DFT results

An oxygen atom occupying a sulfur lattice site (O(S)) in CdAg₂SiS₂Se₂ in Fmm2 (sublattice concentration 1/8) was studied in PBE0-1/3+SOC, where its calculated maximum gap around the Fermi energy equals 2.461 eV and its calculated E_LUMO − E_HOMO equals 2.461 eV. A neutral cadmium-on-mercury antisite (Cd(Hg)) (site 2 of 2) in HgCd₂Se₃ in R3 (24-site supercell) was studied in SCAN0, where its calculated maximum gap around the Fermi energy equals 1.819 eV and its calculated E_LUMO − E_HOMO equals 1.819 eV. A sulfur atom occupying an oxygen lattice site (S(O)) in RhBaSbO₆ in P312 (16.7% S doping) was studied in HSE06, where its calculated maximum gap around the Fermi energy equals 1.338 eV, its calculated E_LUMO − E_HOMO equals 0.890 eV, its net spin magnetic moment per cell equals 2 μ_B and its largest atomic spin magnetic moment equals 1.057 μ_B. MnPbNa₂Br₆ in R3 was studied in PBEsol, where its calculated maximum gap around the Fermi energy equals 1.706 eV and its calculated E_LUMO − E_HOMO equals 1.706 eV. Within HSE06, AlInTe₃ in Cc is found to have a calculated maximum gap around the Fermi energy of 1.613 eV and a calculated E_LUMO − E_HOMO of 1.613 eV. Cu₂SiS₃ in Fdd2 was studied in HSE06, where its calculated maximum gap around the Fermi energy equals 2.176 eV and its calculated E_LUMO − E_HOMO equals 2.176 eV. In the lab, Cu2SiS3 (Cc) shows a band gap of 2.56 eV (powder). A nitrogen atom occupying an oxygen lattice site (N(O)) (site 1 of 2) in NpNa₅O₆ in C2/m (sublattice concentration 1/18) was studied in HSE06 (remark: doubtful), where its calculated maximum gap around the Fermi energy equals 1.613 eV. A gallium atom occupying a germanium lattice site (Ga(Ge)) in ordered Sn₀.₁₂₅Ge₀.₁₂₅Si₀.₇₅ in P3m1 (sublattice concentration 1/4) was studied in HSE06, where its calculated maximum gap around the Fermi energy equals 0.430 eV and its calculated E_LUMO − E_HOMO equals 0.000 eV. Within r2SCAN, an aluminum atom occupying a silicon lattice site (Al(Si)) in HfGeSiN₄ in I2₁2₁2₁ (sublattice concentration 1/4) is found to have a calculated maximum gap around the Fermi energy of 3.113 eV and a calculated E_LUMO − E_HOMO of 0.000 eV. Within HSE06, Zn substituting for Cd in MgCdSeTe in R3m (25% Zn) is found to have a calculated maximum gap around the Fermi energy of 1.941 eV and a calculated E_LUMO − E_HOMO of 1.941 eV. Within HSE06, a tin atom occupying an indium lattice site (Sn(In)) (site 1 of 4) in Al₃In₄PAs₆ in R3m (sublattice concentration 1/12) is found to have a calculated maximum gap around the Fermi energy of 0.785 eV and a calculated E_LUMO − E_HOMO of 0.000 eV. ordered GaP₀.₅As₀.₅ in Cm (+2% in-plane biaxial strain, (010)-oriented (pseudocubic {110})) was studied in LMBJ, where its calculated maximum gap around the Fermi energy equals 1.712 eV and its calculated E_LUMO − E_HOMO equals 1.712 eV. In experiments on unstrained GaP0.5As0.5 (alloy, F-43m), the band gap is 2.05 eV.